Simulation summary

Crystal  Space group  System  Method  Result  experimental value
TlCdSbTe3  Cc  -  HSE  calculated VBM–CBM gap 1.1 eV  -
GdThN2  R-3m  -  r²SCAN  atomic volume 16 Å^3/atom  -
Hf2SeS3  P-3m1  -  HSE  calculated VBM–CBM gap 1.4 eV  -
Be4Ni2N3  P-3m1  -  GGA-PBE  atomic volume 8 Å^3/atom  -
TeSe2  P-3m1  -  r2SCAN+rVV10  atomic volume 27 Å^3/atom  -
CaMg4SnSb2  R-3m  -  HSE  calculated direct gap Eg^dir 1.61 eV  -
K2CuNbSe4  Fddd  -  GGA-PBE  volumetric mass density 3.75 g/cm^3; ΔE vs. competing phases 8 meV/atom; atomisation energy per atom 3.79 eV per atom  -
FeBe5  F-43m  -  r²SCAN  absolute value of the spin polarization at EF 0.0 %  -
RbWMo2S3  Pm  -  r2SCAN+rVV10  atomic volume 22 Å^3/atom  -
Ac2NiTcO6  P21/c  -  r2SCAN+U  calculated VBM–CBM gap 1.8 eV  -
NaInF4  P3  -  r²SCAN  calculated VBM–CBM gap 4.8 eV  -
Ba2TiPoO6  R-3  -  r2SCANh  E_f -2.7 eV per atom  -
Hf2Ni  I4/mcm  -  r²SCAN  shear modulus G 24 GPa; modulus of elasticity 67 GPa  -
RhTaO4  Imma  -  HSE  calculated direct gap Eg^dir 2.19 eV  -
TaW4C5  R-3m  no spin  r²SCAN  bulk elastic modulus 385 GPa  -
Lu2TiO5  Pnma  -  r²SCAN  atomic volume 13 Å^3/atom  -
Sr5Rh8Ge5  Amm2  without spin polarization  r²SCAN  atomic volume 19 Å^3/atom  -
Fe2Mo3O12  Pbcn  -  r2SCAN+U  net magnetic moment μ 0.0 μ_B/atom  -
Cs2NaInF6  Fm-3m  -  GGA-PBEsol  net magnetic moment μ 0.0 μ_B/atom  -
Sr2Co2O5  P2_1  -  r²SCAN  atomic volume 13 Å^3/atom  Sr2Co2O5 (Ima2): volume 13.36 Å³/atom (diffraction)
CsCaGeSe3  P-31m  -  GGA-PBE  net magnetic moment μ 0.0 μ_B/atom  -
RbCuF3  Pbam  -  r²SCAN  maximum atomic magnetic moment μ_max 0.72 μ_B; net magnetization 0.00 T; energy of the lowest non-ferromagnetic order relative to the ferromagnetic state -32 meV per magnetic atom  -
PtTe2Cl6  P-1  -  HSE  calculated VBM–CBM gap 2.5 eV  -
Na2ThF6  Immm  -  r²SCAN  net magnetic moment μ 0.0 μ_B/atom  -